Crystal & Symmetry & System & measured & Functional & Remark & Result \\
\hline
SnGe2Si3N8 & Pm, No. 6 & C atom occupying a N lattice site (site 2 of 8), 6.25% C & - & GGA-PBEsol & doubtful & computed max. energy gap near EF 0.840 eV \\
CdZnTe2 & R3m, No. 160 & Ga atom occupying a Cd lattice site, 1 in 7 & - & r2SCAN+D3(BJ)-ATM & - & computed max. energy gap near EF 1.151 eV; computed energy gap between occupied and unoccupied states 0.000 eV \\
WMoSSe3 & P3m1 & neutral W-on-Se antisite (site 2 of 3), 24-atom cell & - & HSE & doubtful & computed max. energy gap near EF 0.322 eV \\
Cd2SSe & P3m1, No. 156 & Au atom occupying a Cd lattice site (next to 3 S and 1 Se), 1 in 18 & - & BLYP+D3 & - & computed max. energy gap near EF 0.554 eV; computed energy gap between occupied and unoccupied states 0.000 eV \\
InAlSb2 & R3m, No. 160 & Ge atom occupying a Sb lattice site (next to 3 Al and 1 In), 1 in 14 & - & r²SCAN & - & computed max. energy gap near EF 0.889 eV; computed energy gap between occupied and unoccupied states 0.000 eV \\
1T-platinum disulfide & P-3m1, No. 164 & Te atom occupying a S lattice site, 1 in 18 & undoped PtS2 (P-3m1): band gap 0.95 eV (layer-type structure) & HSE06@PBE & - & computed max. energy gap near EF 0.474 eV; computed energy gap between occupied and unoccupied states 0.474 eV \\
In2Ga2SSe3 & P3m1, No. 156 & - & - & HSE & - & computed max. energy gap near EF 1.449 eV; computed energy gap between occupied and unoccupied states 1.449 eV \\
Cd4S3Se & Pmm2, No. 25 & - & - & GGA-PBE & - & computed max. energy gap near EF 0.816 eV; computed energy gap between occupied and unoccupied states 0.816 eV \\
GaAlN2 & P3m1, No. 156 & Cd atom occupying an Al lattice site (site 1 of 2), 1 in 8 & - & LDA & - & computed max. energy gap near EF 2.245 eV; computed energy gap between occupied and unoccupied states 0.000 eV \\
LaYAl2O6 & R32, No. 155 & Cd atom occupying an Al lattice site, 1 in 8 & - & GGA-PBEsol & doubtful: the cell's symmetry or starting geometry may have kept it from a lower structure & computed max. energy gap near EF 4.438 eV; computed energy gap between occupied and unoccupied states 0.000 eV \\
In3GaO6 & R3, No. 146 & Zn atom occupying an In lattice site (site 3 of 3), 1 in 12 & - & GGA-PBE & - & computed max. energy gap near EF 1.146 eV; computed energy gap between occupied and unoccupied states 0.000 eV \\
Ga2TeSe & P3m1, No. 156 & - & GaTe0.5Se0.5 (alloy, monoclinic, C2/m): band gap 1.8 eV (nanostructure, photoluminescence) & HSE06@PBE & - & computed max. energy gap near EF 0.766 eV; computed energy gap between occupied and unoccupied states 0.766 eV \\
Si3GeO8 & R-3, No. 148 & - & - & GGA-PBE & - & computed max. energy gap near EF 2.919 eV; computed energy gap between occupied and unoccupied states 2.919 eV \\
rutile germanium dioxide & - & neutral missing Ge atom, 24-atom cell & undoped GeO2 (rutile, P42/mnm): optical gap 5.35 eV (direct-allowed transition) & GGA-PBEsol & doubtful: the moment doesn't fit the electron count, so bands are partly filled on this k-mesh & computed max. energy gap near EF 1.794 eV; computed energy gap between occupied and unoccupied states 0.000 eV \\
ScTeCl & - & 2D slab, under +1% of biaxial strain in its plane & - & HSE & - & computed max. energy gap near EF 1.773 eV; computed energy gap between occupied and unoccupied states 1.773 eV \\
HfZr3O8 & I-42m & neutral H interstitial, 24-atom cell & - & GGA-PBE & - & computed max. energy gap near EF 3.869 eV; computed energy gap between occupied and unoccupied states 0.000 eV \\